Calculated properties

With r2SCAN, we obtain for NaLa10Ru4Rh6Si10 (I4/mmm) (ISPIN = 1) a mass density of 6.54 g/cm3, a cohesive energy (E_coh) of 5.57 eV per atom and a N(EF) of 0.593 per eV per atom.
In experiments on PtGa (P213), the formation enthalpy is -115 kJ/mol (give or take 0.024, by direct synthesis calorimetry). With r2SCAN, we obtain for B20 PtGa a ΔEf of -0.68 eV per atom.
With r2SCAN+U, we obtain for the (0001) surface of Ni4Co2O5(O2) (P-3m1) a surface energy of 0.27 J m⁻².
Calculations on MgAl6SiAs8 (Pmn2_1) with r2SCAN yield a theoretical band gap of 1.63 eV.
With r2SCAN, we obtain for Cs2InAlF6 (Fm-3m) a magnetization M of 0.00 μ_B/atom.
With derived from HSE06, and from the study of self-trapping (r2SCAN, with the carrier's self-interaction removed), with any spin-orbit correction, we obtain for Na3GaO(O2)2 (P-1) a theoretical conduction band minimum relative to the small hole polaron level, with any spin-orbit correction to Eg of 0.97 eV.
With rev-vdW-DF2, we obtain for NaSb4I12Br7Cl24 (P1) a ΔEf of -0.51 eV per atom.
With r2SCAN, we obtain for InSi23 (221) (Pm-3n) a surface energy of 1.14 J m⁻².